Calculated properties

Formula & Symmetry & System & Method & Remark & Result & experiment \\
\hline
ordered Sn$_{0.5}$Ge$_{0.25}$Si$_{0.25}$ & Pm, no. 6 & - & MACE-MPA-0 (machine-learned potential) & - & Debye temperature from elastic wave velocities 219.7 K & - \\
tetragonal WSi$_2$ & - & under biaxial strain of -2.4% in the (001) plane, other dimensions fixed & PBE & - & min. optical phonon freq. at Γ (imag. as negative) 283.6 cm-1 & - \\
Gd2Ir3Al9 & Cmcm & - & PBE+U & - & largest local spin magnetic moment μ$_{spin}$ 6.930 Bohr magnetons & - \\
MgCdAl4O8 & F-43m & - & PBEsol & without LO-TO splitting & top zone-centre optical mode 809 cm-1 & - \\
HfTaC$_2$ & P2/m, no. 10 & +3.6% uniaxial deformation along [100] & LDA & - & calculated VBM–CBM gap 0.00 eV & - \\
Ga$_6$AlN$_7$ & C2/m, no. 12 & - & HSE06+D3(BJ)-ATM & - & calculated lowest direct band-gap energy E$_{dir}$ 2.257 eV & - \\
CoCuTe$_4$ & P2$_1$/c, no. 14 & +3% (001) biaxial strain & PET-OMAD-S (machine-learned potential) & - & atomic volume 22.5 Å³ per atom & - \\
rock-salt InSb & Fm$\bar{3}$m, no. 225 & - & SCAN & - & atomic volume 27.7 Å³ per atom & InSb (F-43m): volume 34.12 Å³/atom (diffraction) \\
TiMoC & R3m & - & SCAN & - & atomic volume 12.6 Å³ per atom & - \\
TaNF & Cmmm, no. 65 & - & PBEsol & - & N(E) within ~0.2 eV of E$_F$ 0.431 states/eV per atom & - \\
SrTi$_2$HfO$_6$ & R32, no. 155 & - & MACE-MPA-0 (machine-learned potential) & without LO-TO splitting & top zone-centre optical mode 617 cm-1 & - \\
cubic elpasolite Rb$_2$KVF$_6$ & - & -2.4% uniaxial deformation along [111] & PBEsol & - & atomic volume 17.2 Å³ per atom & unstrained Rb2KVF6 (Fm-3m): volume 17.36 Å³/atom (diffraction) \\
PtZnSn$_2$ & P$\bar{3}$m1, no. 164 & - & r2SCAN & - & N(E) within ~0.2 eV of E$_F$ 0.359 states/eV per atom; average v$_F$ 9.732 10⁵ m/s & - \\
ordered Al$_{0.5}$In$_{0.5}$GaS$_3$ & R3, no. 146 & - & PBEsol & - & calculated lowest direct band-gap energy E$_{dir}$ 1.136 eV & - \\
YbSi & Cmcm, no. 63 & +0.8% uniaxial deformation along [100] & MACE-MPA-0 (machine-learned potential) & - & strain energy per atom 0.395 meV/atom; tension-positive uniaxial stress 0.692 GPa & - \\
PbSiGe$_2$ & P3m1, no. 156 & - & PBE & - & N(E) within ~0.2 eV of E$_F$ 0.188 states/eV per atom & - \\
AuCuV2Se4 & P-6m2 & at 15 GPa & PBEsol & - & N(E) within ~0.2 eV of E$_F$ 0.401 states/eV per atom & - \\
CSi$_4$ & C2/m, no. 12 & - & PBE & - & N(E) within ~0.2 eV of E$_F$ 0.098 states/eV per atom & - \\
La$_2$MoN$_2$O$_2$ & P$\bar{6}$m2, no. 187 & - & WC & - & N(E) within ~0.2 eV of E$_F$ 0.274 states/eV per atom; largest local spin magnetic moment μ$_{spin}$ 0.793 Bohr magnetons & - \\
Cu$_2$FeSnS$_4$ & Fmm2, no. 42 & +1% uniaxial deformation along [100] & PBEsol & - & cell parameter a 7.679 Å; cell length b 7.610 Å; lattice parameter c 10.45 Å; density 4.677 g/cm3; average nearest-neighbor distance 2.281 Å; d$_{min}$(Fe–first shell) 2.245 Å & unstrained Cu2FeSnS4 (stannite, I-42m): density 4.49 g/cm³ (calculated from X-ray cell) \\
NaO & P-62m & - & r2SCAN & - & conduction-band effective mass 0.71 m₀ & - \\
LuTaO4 & P-4m2 & - & PBEsol & - & atomic volume 11.0 Å³ per atom & LuTaO4 (P2/c): volume 11.92 Å³/atom (diffraction) \\
ordered GeZr$_{0.5}$Hf$_{0.5}$O$_3$ & Amm2, no. 38 & at the lattice parameters of Ge$_2$ZrTiO$_6$ & r2SCAN & - & conduction-band effective mass 0.53 m₀ & - \\
Au2SiP2 & Cmcm & at 4.5 GPa & PBE & - & atomic volume 19.1 Å³ per atom & - \\
Gd$_2$ZnSb$_2$ & Ibam, no. 72 & - & PBE+U & - & formation energy -0.70 eV atom⁻¹ & - \\
MoS$_2$ & - & two-dimensional (2D) nanosheet & PBE & - & average nearest-neighbor distance 2.431 Å; z$_{max}$ − z$_{min}$ of the atomic positions 3.175 Å; cell parameter a 3.188 Å; average distance from the Mo site to its 6 nearest neighbors 2.431 Å & - \\
Li$_2$MgMnF$_7$ & Ima2, no. 46 & - & r2SCAN & - & largest local spin magnetic moment μ$_{spin}$ 3.740 Bohr magnetons & - \\
Au$_4$SnSb & R3, no. 146 & at p = 2 GPa & PBE & - & N(E) within ~0.2 eV of E$_F$ 0.375 states/eV per atom & - \\
ordered Cd$_{0.5}$Hg$_{0.5}$S$_{0.5}$Se$_{0.5}$ & P3m1, no. 156 & - & Stillinger-Weber (force field) & - & elastic modulus C$_{44}$ 25.11 GPa; Poisson's ratio (Voigt–Reuss–Hill average) 0.295; polycrystalline longitudinal sound velocity 3.797 km s⁻¹; transverse wave speed c$_T$ in a polycrystalline solid 2.047 km s⁻¹; Debye temperature from elastic wave velocities 228.5 K & - \\
SiGa & I$\bar{4}$m2, no. 119 & at the lattice parameters of SiSn & LAK & - & N(E) within ~0.2 eV of E$_F$ 0.510 states/eV per atom; average v$_F$ 9.657 10⁵ m/s & - \\
ordered Ga$_{0.75}$Al$_{0.25}$Sb & Cm, no. 8 & +1.2% (001) biaxial strain & MACE-MPA-0 (machine-learned potential) & - & atomic volume 30.2 Å³ per atom & - \\
FeSeO$_4$ & Cmcm, no. 63 & - & r2SCAN & not the ground state & magnetic moment per atom 0.67 μ_B/atom & - \\